DFT results

According to r²SCAN+SOC, La1 S2 Te2 Tl2 Y1 [No. 10] has a V/N of 33 Å³ per atom.
According to rVV10, Br3 H3 S3 Ti1 Zr2 [No. 8] (remark: without LO-TO splitting) has a highest-frequency Γ mode without LO–TO splitting of 1267 cm^-1.
According to r²SCAN, Ca1 Pd2 Zn2 [No. 139] has a formation energy from the elements of -0.6 eV atom⁻¹.
At the HSE06 level, Au2 Cu1 Te4 V1 [No. 111] shows a density of 7.139 g/cm³, an average nearest-neighbor distance of 2.592 angstrom, a unit cell dimension a of 6.235 angstrom, a cell parameter along the c axis of 6.096 angstrom and an average nearest-neighbor distance around Au (CN = 4) of 2.698 angstrom.
According to r²SCAN+rVV10, CdMgZn3S2Te3 [Cm] has a V/N of 26 Å³ per atom.
According to PBEsol, Mn1 Pb1 Rh1 Ti1 [No. 216] (remark: without LO-TO splitting) has a highest-frequency Γ mode without LO–TO splitting of 220 cm^-1.
At the PBEsol+SOC level, Cd1 Ni2 Pt3 [No. 123] shows a magnetic moment per atom of 0.3 μ_B/atom.
At the PBEsol level, Ti2NbCoIr2Al6 [Amm2] shows a N(E) within ~0.4 eV of EF of 0.508 states/eV per atom, an isotropic shear modulus μ (Hill approximation) of 92.86 GPa, a Young's modulus (Voigt–Reuss–Hill average) of 234.5 GPa, a Γ-point frequency of the computational cell's topmost phonon branch of 383.8 cm^-1, a ΔE_mix vs. Cmmm Ti3CoIr2Al6 and Cmmm Nb3CoIr2Al6 of -11.24 meV/atom and a Poisson's ratio (Voigt–Reuss–Hill average) of 0.262.
At the PBEsol level, Al4 Cu1 [No. 166] (remark: without LO-TO splitting) shows a highest-frequency Γ mode without LO–TO splitting of 312 cm^-1.
At the SG4 level, ordered Cs0.5Rb0.5Br [No. 166] (at 3 GPa) shows a frequency of the lowest Γ-point optical mode (negative values denote imaginary frequencies) of 70.17 cm^-1, a mean electronic dielectric constant ε∞ of 2.828, a long-wavelength index of refraction (isotropic average) of 1.682 and an extraordinary minus ordinary refractive index of 0.006.
At the HSE06 level, Ni1 Si2 [No. 225] (+2% biaxial strain in the (001) plane) shows a calculated bandgap of 0.0 eV.
According to r²SCAN, O5 Sr2 Y2 [No. 12] (on the lattice of Sr2Sc2O5) (remark: without LO-TO splitting) has a highest-frequency Γ mode without LO–TO splitting of 707 cm^-1.
At the HISS+SOC level, F6 Hg1 Li1 Na1 [No. 149] (remark: doubtful) shows a calculated smallest direct gap of 1.553 eV.
At the PET-OMAD-S (machine-learned potential) level, Al1 Hf1 Li1 Pt1 [No. 216] (remark: without LO-TO splitting) shows a highest-frequency Γ mode without LO–TO splitting of 407 cm^-1.
At the HSEsol level, As2 Cr3 O2 Sr2 [No. 119] (-1% biaxial strain in the (001) plane) shows a N(E) within ~0.2 eV of EF of 0.259 states/eV per atom, a spin polarisation near the Fermi level of 24.65 %, a highest spin moment of any atom of 3.583 μB, a strain-induced change in total energy of 2.418 meV/atom and an avg. in-plane stress (+ = tension) of -1.965 GPa. In experiments on unstrained As2 Cr3 O2 Sr2 (I4/mmm), the ordered moment is 2.68 μB (for Cr, neutron powder diffraction).
At the r²SCAN level, HgSb2Te2Cl2 [C2/m] (remark: doubtful: two programs disagree under PBEsol) shows a hole eff. mass (directional harmonic avg.) of 2.944 m_0.